Calculated properties

BiYTl2S4 (P2/m, monoclinic), P2/m configuration, 46% heteroatomic pairs by PBEsol → volume 26 Å³/atom
CsZn4N2As (P4/mmm) by r²SCAN → volume 18 Å³/atom
CuInSnTeSe3 (P1), +2.4% uniaxial strain along [010] by HSE06 → volume 29 Å³/atom
PtHfSi (P-62m, hexagonal) by LAK → volume 16 Å³/atom; vs measured: PtHfSi (Pnma): volume = 15.91 Å³/atom (diffraction)